compound; symmetry; system; functional; remark; result; experiment
tetragonal Fe5Co4Pt2Ni3 intermetallic; P4mm, no. 99; uniaxially strained by +1.5% along [001]; DFT-PBE; -; "length of lattice vector a 2.867 angstrom; c-axis lattice parameter 20.59 angstrom; ρ 10.61 g/cc; average nearest-neighbour interatomic distance 2.464 angstrom; shortest Pt nearest-neighbour distance 2.644 angstrom; d_max from Pt to its first coordination shell 3.058 angstrom"; -
monoclinic Ga3AlP3As; Cm, no. 8; +2% (001) biaxial strain; DFT-PBE; -; "length of lattice vector a 13.31 angstrom; lattice constant b 4.013 angstrom; c-axis lattice parameter 6.740 angstrom; ρ 3.797 g/cc; average nearest-neighbour interatomic distance 2.410 angstrom; shortest P nearest-neighbour distance 2.379 angstrom"; -
Cs4Rb2V2O7; P21/c; -; PBE+U; -; "length of lattice vector a 7.160 angstrom; lattice constant b 9.897 angstrom; c-axis lattice parameter 12.31 angstrom; lattice angle β of the conventional cell 123.9 °"; -
2H-WTe2; -; -1.5% (0001) biaxial strain; rev-vdW-DF2; -; "length of lattice vector a 3.482 angstrom; c-axis lattice parameter 14.22 angstrom; ρ 9.762 g/cc; average nearest-neighbour interatomic distance 2.728 angstrom; shortest Te nearest-neighbour distance 2.728 angstrom; d_max from Te to its first coordination shell 2.728 angstrom"; unstrained WTe2 (Pmn21): density = 9.43 g/cm³
monoclinic ZrO2; P21/c; -1.2% uniaxial strain along [100]; DFT-PBEsol; -; "length of lattice vector a 5.069 angstrom; lattice constant b 5.241 angstrom; c-axis lattice parameter 5.291 angstrom; ρ 5.895 g/cc; average nearest-neighbour interatomic distance 2.083 angstrom; shortest Zr nearest-neighbour distance 2.051 angstrom"; "ZrO2 (P21/c): a = 5.147, b = 5.205, c = 5.319 Å (powder XRD, on the paper's own axes); unstrained ZrO2 (monoclinic, P21/c): density = 5.65 g/cm³"
pyrite-type SnO2; -; -1% (111) biaxial strain; DFT-PBE; -; "length of lattice vector a 5.153 angstrom; ρ 7.315 g/cc; average nearest-neighbour interatomic distance 2.097 angstrom; shortest O nearest-neighbour distance 2.092 angstrom; d_max from O to its first coordination shell 2.120 angstrom; out-of-plane strain ε_⊥ for the (111) orientation 0.748 %"; unstrained SnO2 (P42/mnm): density = 6.99 g/cm³
HfCrO4; P21/c; -; PBE+U; -; "length of lattice vector a 4.907 angstrom; lattice constant b 4.698 angstrom; c-axis lattice parameter 11.71 angstrom; lattice angle β of the conventional cell 91.10 °"; -
AlB2-type TaB2; -; at 6 GPa; DFT-PBE; -; "length of lattice vector a 3.078 angstrom; c-axis lattice parameter 3.302 angstrom; ρ 12.41 g/cc; average nearest-neighbour interatomic distance 1.993 angstrom; shortest Ta nearest-neighbour distance 2.426 angstrom; d_max from Ta to its first coordination shell 2.426 angstrom"; TaB2 (hexagonal, P6/mmm) at ambient pressure: a = 3.078 Å, density = 12.54 g/cm³ (theoretical density from lattice)
SnSiC2; R3m; -; DFT-PBEsol; -; "length of lattice vector a 3.323 angstrom; c-axis lattice parameter 16.38 angstrom; ρ 5.435 g/cc; average nearest-neighbour interatomic distance 1.951 angstrom"; -
hexagonal lithium silver niobium oxide Li2AgNbO4; P-6m2, no. 187; at 8 GPa; DFT-PBEsol; -; "length of lattice vector a 3.456 angstrom; c-axis lattice parameter 8.902 angstrom; ρ 5.026 g/cc; average nearest-neighbour interatomic distance 1.969 angstrom; shortest O nearest-neighbour distance 1.884 angstrom; d_max from O to its first coordination shell 2.059 angstrom"; -
rhombohedral Sn6PAs3; R-3m, no. 166; at 2 GPa; DFT-PBEsol; -; "length of lattice vector a 9.196 angstrom; c-axis lattice parameter 11.56 angstrom; ρ 5.693 g/cc; average nearest-neighbour interatomic distance 2.792 angstrom; shortest P nearest-neighbour distance 2.765 angstrom; d_max from P to its first coordination shell 2.765 angstrom"; -
monoclinic rubidium dysprosium cobalt oxide RbDyCoO3; C2/m, no. 12; -; PBE+U; -; "length of lattice vector a 12.81 angstrom; lattice constant b 3.911 angstrom; c-axis lattice parameter 7.740 angstrom; lattice angle β of the conventional cell 103.9 °"; -
orthorhombic gadolinium tin sulfide Gd2SnS5; Pbam, no. 55; -; PBE+U; -; "length of lattice vector a 7.816 angstrom; lattice constant b 11.44 angstrom; c-axis lattice parameter 3.855 angstrom"; a = 7.733, b = 11.29, c = 3.822 Å (single crystal, 293 K, single-crystal X-ray diffraction, on the paper's own axes)
monoclinic Sn2Ge2SeTe3; Pm, no. 6; +0.5% (001) biaxial strain; r2SCAN+rVV10; doubtful: two programs disagree under rev-vdW-DF2; length of lattice vector a 4.711 angstrom; -
NaBaCeSbO6; F-43m; -1.5% uniaxial strain along [111]; DFT-PBEsol; -; "length of lattice vector a 8.380 angstrom; ρ 5.850 g/cc; avg. transverse strain ε_T 0.561 %"; -
SnSi3Ge4; Cm; -; DFT-PBE; -; "length of lattice vector a 26.77 angstrom; lattice constant b 4.071 angstrom; c-axis lattice parameter 7.047 angstrom; ρ 4.285 g/cc; average nearest-neighbour interatomic distance 2.453 angstrom"; -
tetragonal cerium niobium vanadium oxide Ce2NbVO8; I-4, no. 82; -; DFT-PBEsol; -; "length of lattice vector a 5.214 angstrom; c-axis lattice parameter 11.27 angstrom; ρ 5.987 g/cc; average nearest-neighbour interatomic distance 1.911 angstrom"; -
rhombohedral sodium lithium niobium oxide NaLiNb2O6; R3, no. 146; +1.5% (0001) biaxial strain; DFT-PBE; -; "length of lattice vector a 5.474 angstrom; c-axis lattice parameter 13.90 angstrom; ρ 4.303 g/cc; average nearest-neighbour interatomic distance 1.965 angstrom; shortest Li nearest-neighbour distance 2.168 angstrom; d_max from Li to its first coordination shell 2.370 angstrom"; -
monoclinic tantalum tungsten sulfide TaW3S8; Cm, no. 8; +2% (100) biaxial strain; PBE+D3(BJ); -; "length of lattice vector a 11.93 angstrom; lattice constant b 3.263 angstrom; c-axis lattice parameter 11.32 angstrom; ρ 7.551 g/cc; average nearest-neighbour interatomic distance 2.422 angstrom; shortest Ta nearest-neighbour distance 2.449 angstrom"; -
Na3GdBr6; R3; -0.75% uniaxial strain along [0001]; DFT-PBE; -; "length of lattice vector a 7.480 angstrom; c-axis lattice parameter 20.05 angstrom; ρ 3.619 g/cc; average nearest-neighbour interatomic distance 2.884 angstrom; shortest Br nearest-neighbour distance 2.840 angstrom; d_max from Br to its first coordination shell 3.107 angstrom"; -
rhombohedral Co6Pd14Bi7 intermetallic; R-3, no. 148; -; DFT-PBE; -; "length of lattice vector a 12.14 angstrom; c-axis lattice parameter 11.20 angstrom"; -
hexagonal MoSSe; P-6m2, no. 187; at 1 GPa; PBE+D3(BJ); -; "length of lattice vector a 3.199 angstrom; c-axis lattice parameter 12.24 angstrom; ρ 6.338 g/cc; average nearest-neighbour interatomic distance 2.460 angstrom; shortest S nearest-neighbour distance 2.410 angstrom; d_max from S to its first coordination shell 2.410 angstrom"; -
CdCr2S4 thiospinel; -; ferromagnetic; DFT (LDA); -; "length of lattice vector a 10.05 angstrom; ρ 4.505 g/cc; average nearest-neighbour interatomic distance 2.377 angstrom"; CdCr2S4 (spinel, Fd-3m): a = 10.243 Å, density = 4.259 g/cm³ (theoretical density of fully dense material)
rhombohedral lithium bismuth niobium oxide Li2BiNbO6; R3, no. 146; -1.5% (0001) biaxial strain; DFT-PBEsol; -; "length of lattice vector a 5.143 angstrom; c-axis lattice parameter 14.15 angstrom; ρ 6.328 g/cc; average nearest-neighbour interatomic distance 1.953 angstrom; shortest Nb nearest-neighbour distance 1.923 angstrom; d_max from Nb to its first coordination shell 2.042 angstrom"; -